Simulation summary

- Al<sub>3</sub>B<sub>3</sub>N<sub>4</sub>P<sub>2</sub> in Amm2, orthorhombic: PBE+D3(BJ) (remark: doubtful) formation enthalpy -0.49 eV atom⁻¹
- NaPbZrNbO6 in F-43m: revPBE calculated energy gap 2.59 eV
- NiP in P6<sub>3</sub>/mmc, hexagonal: AM05 DOS near E<sub>F</sub> (about ±0.2 eV) 0.419 states/eV per atom, ⟨v<sub>F</sub>⟩ 5.872 10⁵ m/s
- CaMgZn4As4 in P2/m, +2.25% shear strain between [100] and [010]: DFT-PBE total energy per atom referenced to zero strain 0.620 meV per atom, shear stress τ 0.426 GPa
- CaKCO<sub>3</sub>F in P-6m2, hexagonal, (0001) biaxial strain, ε<sub>∥</sub> = -3.6%, ε<sub>⊥</sub> = 0: HSE06@PBE calculated energy gap 6.36 eV
- TiO<sub>2</sub> in P4<sub>2</sub>/nmc, tetragonal: GW (G0W0 from LDA) calculated smallest valence-to-conduction band gap at the same k-point 3.932 eV; vs experiment: TiO2 (anatase, I41/amd): smallest direct gap 3.98 eV (experiment quoted from earlier work)
- Sn3Ge2SiN8 in Pm, -1.5% uniaxial strain along [100]: RPBE CBM effective mass 0.20 mₑ
- FeSi-type RuSi, -1.5% (001) biaxial strain: DFT-PBEsol (remark: without LO-TO splitting) highest-frequency Γ mode without LO–TO splitting 455 1/cm